Computed values

When the (0 1 0) facet of Y₆BS₅ (C2/m) (11.6 Å film) is calculated with HSE06, the computed band-gap energy is 0.00 eV.
When the (110) surface of CsNa2Bi (Fm-3m) (11.5 Å film) is calculated with LDA, the computed band-gap energy is 0.16 eV.
When Cu4Sb4SeS3Te4 (Pm) is calculated with HSE06+D3(BJ), the computed band-gap energy is 0.83 eV.
When the (112̄0) facet of intermetallic HfAuAl (P6̄m2) (6.6 Å film) is calculated with HSE06, the computed band-gap energy is 0.00 eV.
When 1T-HfSe2 (P-3m1) is calculated with optPBE-vdW, the computed band-gap energy is 0.55 eV. As measured, it has a band gap of 1.13 eV (1T octahedral layered).
We ran HSE12s on intermetallic RhPdBi₄ (P4/mmm) and found that its computed band-gap energy is 0.00 eV.
We ran r²SCAN on the (1 0 0) facet of intermetallic Cu₅In (Cmmm) (7.6 Å film) and found that its computed band-gap energy is 0.00 eV.
When the (0 0 1) facet of sodium molybdenum fluoride (NaMoF₆) (Fm3̄m) (4.2 Å film) is calculated with HSE06, the computed band-gap energy is 2.37 eV.
We ran r²SCAN on MgPbTeSe (P-1) and found that its computed band-gap energy is 0.94 eV.
We ran HSE06 on the (1 0 0) facet of barium iodide (BaI₄) (P1̄) (17.2 Å film) and found that its computed band-gap energy is 2.39 eV.
When hafnium platinum selenide (Hf₆PtSe₂) (P6̄2m) is calculated with HSE06, the computed band-gap energy is 0.00 eV.
When Ti₃TaNb₂GeSi₂ (Amm2) is calculated with HISS+SOC, the computed band-gap energy is 0.00 eV.
When lanthanum yttrium lutetium oxide (LaYLu₂O₆) (Pmn2₁) is calculated with r²SCAN, the computed band-gap energy is 5.00 eV.
When the (010) surface of Zr2CoS4 (Cm) (8.9 Å film) is calculated with PBEsol, the computed band-gap energy is 0.00 eV.
We ran HSE06 on CaIrO3 (Cmcm) and found that its computed band-gap energy is 0.00 eV. When it is measured, the band gap is 0.34 eV (post-perovskite, resistivity).
We ran WC on the (0 0 1) facet of ordered Zr₀.₅Ti₀.₅O₂ (P2₁) (15.3 Å film) and found that its computed band-gap energy is 2.53 eV. In the lab, bulk Zr0.5Ti0.5O2 (alloy, Pbcn) shows a band gap of 3.65 eV (diffuse reflectance at room temperature).
We ran LDA on In3Ga3P4Sb2 (Cm) and found that its computed band-gap energy is 0.00 eV.
When a (010) film of Mn2Rh3Ge (about 13 Å thick (on the ordered crystal's own axes), with Fe for the outermost Mn) is calculated with HSEsol, the computed band-gap energy is 0.00 eV.
We ran HSE06 on the (101̄0) facet of intermetallic Ca₂PdAl₃ (P6₃/mmc) (4.8 Å film) and found that its computed band-gap energy is 0.00 eV.
When ThPo₂Br₂ (C2/m) is calculated with BEEF-vdW, the computed band-gap energy is 0.00 eV.
We ran r²SCAN+D3(BJ)-ATM on the (0 1 0) facet of zirconium titanium germanide (Zr₂Ti₃Ge₄) (P2₁/c) (13.8 Å film) and found that its computed band-gap energy is 0.00 eV.
We ran HSE06 on the (010) surface of CrPt5 (Cmmm) (11.7 Å film) and found that its computed band-gap energy is 0.00 eV.
When the (0 0 1) facet of intermetallic Ni₅Cu₄ (I4/mmm) (3.5 Å film) is calculated with HSE06, the computed band-gap energy is 0.00 eV.
When intermetallic HfPdCu (I4mm) is calculated with AM05, the computed band-gap energy is 0.00 eV.